Simulation summary

orthorhombic LuNiB4 (space group Cmmm, no. 65)
functional: PBEsol
fully quasi-harmonic average linear thermal expansivity at 300 K using the PBEsol functional: 7.6 ppm/°C
degree of compensation of positive thermal expansion by NTE modes at T = 300 K, calculated with PBEsol: 0.0 %

orthorhombic GaAlSb2 (space group Pmc21, no. 26)
functional: r2SCAN+rVV10
electron density-of-states effective mass: 0.26 m_0
lightest principal electron mass: 0.10 m_0
electron effective mass in the heaviest direction: 1.32 m_0
splitting between the lowest and next conduction bands at the conduction band minimum: 0.25 eV
hole DOS mass: 0.64 m_0
minimum eigenvalue of the hole effective-mass tensor: 0.37 m_0

KBiO2 (space group C2/c)
functional: HSE06
optical permittivity ε_opt: 3.61
lowest zone-centre optical mode frequency: 62 cm^-1
highest Γ-point phonon frequency including LO–TO splitting: 612 cm^-1

cubic Pt6ZnGa (space group Fm-3m, no. 225)
functional: r²SCAN
density: 18.14 g cm⁻³
energy relative to competing phases: 7 meV atom⁻¹
DOS at the Fermi level: 0.76 per eV per atom

monoclinic Ca(SCN)2 (space group P21/c, no. 14)
functional: r²SCAN
heat of formation: -0.48 eV/atom

rhombohedral Rb2KAg3As2 (space group R-3m, no. 166)
functional: r2SCAN+rVV10
mean atomic volume: 28.7 A^3/atom

LiIr2Zn2 (space group R-3m), wavelength: 517, thickness: 10
functional: r2SCAN+rVV10, for the best-conducting or the mean polarisation
remark: above a zero of ε1 at 1.78 eV that is too damped to count
lowest plasmon energy for the most conductive or the average polarisation: 12.14 eV

tetragonal RaBaZnN2 (space group P4/mmm, no. 123), carriers: both
functional: HSE06 with spin-orbit coupling where it matters
electron effective mass m*: 0.67 m_0

monoclinic Ba5O4(O2) (space group Cm, no. 8)
functional: r²SCAN
magnetization M: 0.00 μB/atom

hexagonal Sc2ReC2N (space group P63/mmc, no. 194)
functional: r2SCAN, from the Fermi surface
mean plasma frequency: 1.77 eV

PbCdP2Se6 (space group P-1)
functional: r²SCAN
heat of formation: -0.40 eV/atom

monoclinic RhReAs2Te2 (space group P21, no. 4)
functional: r2SCAN+rVV10
density: 9.48 g cm⁻³
energy relative to competing phases: 23 meV atom⁻¹
atomisation energy per atom: 4.51 eV/atom

tetragonal Li2Zn3SiAs4 (space group I-42m, no. 121)
functional: r2SCAN with independent particles and r2SCAN's gap
electronic contribution to the relative permittivity at the independent-particle level: 11.58
polarization-dependent absorption edge shift: 0.17 eV

triclinic MgP2H2F10 (space group P-1, no. 2)
functional: r²SCAN
density: 2.67 g cm⁻³
energy relative to competing phases: 47 meV atom⁻¹
atomisation energy per atom: 4.01 eV/atom

stishovite (SiO2) (space group P42/mnm, no. 136)
functional: r2SCAN+D4
magnetization M: 0.00 μB/atom

tetragonal CaCo2B2 (space group I4/mmm, no. 139)
functional: r²SCAN
bulk resistivity at room temperature: 23.5 micro-ohm cm

cubic NbTc2Ge (space group Fm-3m, no. 225), pair: Ge Nb
functional: a learned potential
lowest energy to swap two atoms with a machine-learned force field (MLFF-optimized cells, not reoptimized by DFT): 0.40 eV
energy above the parent crystal of the most favorable other chemical ordering, from a machine-learning interatomic potential in cells optimized by it and not by DFT (smallest cells, or any if clearly below the parent): -1 meV atom⁻¹

tetragonal LiClF2 (space group I-42d, no. 122)
functional: DD-r2SCANH
minimum direct energy gap less the fundamental gap with the dielectric-dependent hybrid DD-r²SCANH: 0.17 eV

cubic Dy2HgSn (space group Fm-3m, no. 225)
functional: a learned potential, at 300 K with vibrations, on a structure that the potential relaxed and DFT didn't
vibrationally corrected equilibrium volume at 300 K (machine learning interatomic potential): 25.46 A^3/atom

trigonal Hf2N (space group P-3m1, no. 164)
functional: PET-OMAD, Reuss's bound at 300 K (on a structure that the potential relaxed and DFT didn't)
bulk modulus in the Reuss approximation at 300 K computed with a machine-learned force field: 164 GPa

TlCrS2 (space group R-3m)
functional: r2SCAN+rVV10
mean atomic volume: 20.4 A^3/atom
measured: TlCrS2 (R3m): volume 19.80 Å³/atom (diffraction)

hexagonal K2Li12S7 (space group P-6, no. 174), gap: G0W0
functional: the Bethe-Salpeter equation (on r2SCAN's bands)
Eb^BSE (lowest singlet exciton): 0.579 eV
energy difference ΔE between the first non-dark singlet state and the lowest singlet state: 0.000 meV

orthorhombic BaPdO2 (space group Cmcm, no. 63)
functional: r²SCAN
density: 6.02 g cm⁻³
atomisation energy per atom: 4.76 eV/atom

trigonal LaPa3O9 (space group P3m1, no. 156)
functional: r²SCAN
optical permittivity ε_opt: 5.37
lowest zone-centre optical mode frequency: 53 cm^-1
highest Γ-point phonon frequency including LO–TO splitting: 849 cm^-1

orthorhombic BaHfSe3 (space group Pnma, no. 62)
functional: r2SCAN+rVV10
electron effective mass m*: 0.36 m_0

monoclinic AuSbTe (space group Pc, no. 7)
functional: r2SCAN+D4
density: 8.43 g cm⁻³
energy relative to competing phases: 53 meV atom⁻¹

rhombohedral LuHCl (space group R-3m, no. 166)
functional: r2SCAN+rVV10, for the best-conducting or the mean polarisation
photon energy for an interband contribution of 1 to the imaginary permittivity (light polarized along the best-conducting direction or polarization-averaged): 0.43 eV

tetragonal RbAlF4 (space group P4/mmm, no. 123)
functional: r²SCAN
density: 3.71 g cm⁻³
energy relative to competing phases: -16 meV atom⁻¹

hexagonal Zr7Nb (space group P-6m2, no. 187)
functional: r²SCAN
mean atomic volume: 22.8 A^3/atom

trigonal LiAlO2 (space group P3m1, no. 156)
functional: r²SCAN
magnetization M: 0.00 μB/atom

Ti5AlC3H (space group P3m1)
functional: r2SCAN with the coupling to phonons
γ (r2SCAN): 15.84 mJ/(mol K²)

rhombohedral Ti2SnC (space group R3m, no. 160)
functional: phonons alone in PBEsol, at 300 K
electron mean free path at 300 K: 12.2 nm